Computed values

PBEsol run on fcc Sc finished: ρ_calc = 3.165 g/cm3, average nearest-neighbour interatomic distance = 3.219 Å, lattice parameter a = 4.552 Å, shortest interatomic distance involving Sc = 3.219 Å [experimental value: a = 4.541 Å (diffraction); Sc (hcp, P63/mmc): density 3 g/cm³]
LDA run on Fe2PtNi (space group Pmmm) finished: near-Fermi-level density of states (DOS, window half-width ≈ 0.2 eV) = 0.756 states/eV per atom, average electron speed at the Fermi level = 3.404 10⁵ m/s, degree of spin polarisation around EF = -22.51 %, largest single-site spin moment (m_max) = 2.569 μ_B
PBEsol run on Al1 Co1 Ir1 Nb1 (space group P4mm) (remark: without LO-TO splitting) finished: highest Γ-point phonon frequency = 353 cm^-1
SevenNet-l3i5 (machine-learned potential) run on C2 In2 Ti3 Zr3 (space group P4mm) finished: lowest optical phonon frequency at Γ (imaginary shown as negative) = 90.49 cm^-1